InBSb₂ (R3m, #160)
functional: DFT-PBEsol
volume: 25.6 Å³/atom

TaWMoP₃ (P3m1, #156)
functional: SevenNet-l3i5 (machine-learned potential)
volume: 15.1 Å³/atom

KNaZn2F6 (Fm-3m), at 6 GPa
functional: DFT-PBE
volume: 12.8 Å³/atom

wurtzite AlN (P63mc), -1.6% biaxial strain in the (0001) plane
functional: DFT (LDA)
volume: 10.0 Å³/atom
experiment: unstrained AlN (P63mc): volume = 10.43 Å³/atom (diffraction)

CuGe₂ (Fmmm, #69)
functional: DFT-PBEsol
volume: 15.7 Å³/atom

Mo₃Co₃B (Fd3̄m, #227)
functional: DFT-PBE
volume: 12.3 Å³/atom

Fe₃PtCo₄ (P4/mmm, #123)
functional: MACE-MPA-0 (machine-learned potential)
volume: 12.2 Å³/atom

hafnium mononitride (P6₃/mmc, #194), uniaxial strain ε = +2.4% along [0001]
functional: PET-OMAD-S (machine-learned potential)
volume: 11.5 Å³/atom
experiment: unstrained HfN (Fm-3m): volume = 11.53 Å³/atom (diffraction)

marcasite-type RuSb2 (Pnnm), +2.4% biaxial strain in the (001) plane
functional: PET-MAD-S 1.6+D3(BJ) (machine-learned potential)
volume: 22.0 Å³/atom
experiment: unstrained RuSb2 (Pnnm): volume = 21.05 Å³/atom (diffraction)

ordered InTe₀.₅S₀.₅ (R3̄m, #166), under an applied pressure of 0.5 GPa
functional: SevenNet-0 (machine-learned potential)
volume: 27.0 Å³/atom

Ga₂Al₅As₅Sb₂ (R3m, #160)
functional: GFN1-xTB (tight binding)
volume: 23.6 Å³/atom

ordered InP₀.₆As₀.₄ (R3m, #160)
functional: DFT-PBEsol
volume: 26.5 Å³/atom

Hf₄Nb₂CN₅ (P3̄m1, #164)
functional: PET-OMAD-S (machine-learned potential)
volume: 11.2 Å³/atom

beryllium chloride (P3̄m1, #164)
functional: PET-OMAD-S+D3(BJ) (machine-learned potential)
volume: 16.6 Å³/atom
experiment: BeCl2 (Ibam): volume = 22.58 Å³/atom (diffraction)

YAgGe (P6̄2m, #189)
functional: PET-MAD-S 1.6 (machine-learned potential)
volume: 20.7 Å³/atom

Al₂B₄N₃P₃ (Amm2, #38)
functional: rev-vdW-DF2
volume: 13.9 Å³/atom

Pt2NI (P-4m2)
functional: DFT-PBEsol
volume: 18.3 Å³/atom

Zr₃Al₃C₅ (P6₃/mmc, #194)
functional: DFT-PBEsol
volume: 12.0 Å³/atom

VHf₂NbO₈ (Cmm2, #35)
functional: DFT (LDA)
volume: 11.3 Å³/atom

Ca₆As₃Br₂Cl (P31m, #157)
functional: DFT (r2SCAN)
volume: 31.2 Å³/atom

Ga₄Ge (R3̄m, #166)
functional: MACE-MPA-0 (machine-learned potential)
volume: 24.6 Å³/atom

CuFe₂Sn₂ (Pmma, #51)
functional: DFT-PBE
volume: 16.4 Å³/atom

TiWC₂ (R3̄m, #166)
functional: PET-MAD-S 1.6 (machine-learned potential)
volume: 10.2 Å³/atom

MnCoNi₆ (P4/mmm, #123), uniaxial strain ε = -1% along [001]
functional: DFT-PBEsol
volume: 10.6 Å³/atom